When B2 MgAu (space group Pm-3m) is calculated with PBE, the ΔEf is -0.62 eV atom⁻¹.
We ran SevenNet-0 (machine-learned potential) on BaTi2HfO6 (space group R32) and found that its lowest zone-centre optic mode frequency (negative when imaginary) is -188.3 cm⁻¹.
We ran MACE-MPA-0 (machine-learned potential) on Ga2AlAs3 (space group Cm) (remark: without LO-TO splitting) and found that its highest-frequency Γ mode without LO–TO splitting is 333 cm⁻¹.
We ran PBEsol on BeCd3S2Se2 (space group P3m1) and found that its volume per atom is 23.6 A^3/atom.
We ran PBEsol on Pt4GeSi3 (space group Pm) (under uniaxial strain of +2.4% in the [100] direction, other dimensions fixed) and found that its calculated bandgap is 0.00 eV.
We ran PBE on Ta2WN3 (space group P-6) (-2.25% uniaxial strain along [0001]) and found that its a is 5.231 angstrom, its cell parameter along the c axis is 2.852 angstrom, its crystal density is 14.44 g/cm^3, its mean nearest-neighbour (NN) spacing is 2.082 angstrom, its shortest N nearest-neighbour distance is 2.047 angstrom and its longest N–neighbour distance in the first coordination sphere is 2.161 angstrom.
We ran LDA on V5P4Br4 (space group Cm) and found that its volume per atom is 17.1 A^3/atom.
We ran GFN1-xTB (tight binding) on Co2NiSi6 (space group P-3m1) (+2.4% biaxial strain in the (11-20) plane) and found that its E_strain is 7.963 meV/atom and its average in-plane stress (σxx + σyy)/2 (tensile > 0) is 3.533 GPa.
We ran PBEsol on ZrTa2 (space group I4/mmm) (+3% axial strain in the [001] direction) and found that its calculated bandgap is 0.00 eV.
We ran SevenNet-0 (machine-learned potential) on Mg2Sn3O5 (space group Imm2) and found that its lowest zone-centre optic mode frequency (negative when imaginary) is -38.58 cm⁻¹.
When HfSiO4 (space group I-4m2) is calculated with r2SCAN, the calculated smallest valence-to-conduction band gap at the same k-point is 4.572 eV.
We ran spline MEAM (force field) on diamond cubic Si (space group Fd-3m) and found that its Hill shear modulus is 45.95 GPa, its isotropic Young's modulus in the Voigt–Reuss–Hill (VRH) scheme is 119.0 GPa, its elastic stiffness c11 is 139.4 GPa, its elastic stiffness c12 is 75.67 GPa, its elastic stiffness c44 is 58.74 GPa and its Voigt-Reuss-Hill Poisson ratio ν_VRH is 0.295. In the lab, it shows a shear modulus of 63.7 GPa (300 K, sqrt(C44(C11-C12)/2) from single-crystal constants), a Young's modulus of 169 GPa (along cantilever length), a C11 of 165 GPa (diamond, single crystal), a C12 of 64 GPa (single crystal, 300 K), a C44 of 80 GPa (cubic, single crystal, 298 K, adiabatic) and a Poisson's ratio of 0.22 (polycrystal, polysilicon).
When Al4As3Sb (space group Cm) is calculated with r2SCAN+D4, the volume per atom is 24.2 A^3/atom.
When TiHfGe2Si2 (space group C2) is calculated with PBE, the density of states within about 0.2 eV of the Fermi energy is 0.338 states/eV per atom.
We ran PBEsol on GaP and found that its volume per atom is 20.6 A^3/atom. In the lab, it shows a volume of 20.24 Å³/atom (diffraction).
When Zn3S2Se (space group Imm2) (-3% equibiaxial strain in (010), other strain components zero) is calculated with revPBE, the calculated bandgap is 2.00 eV.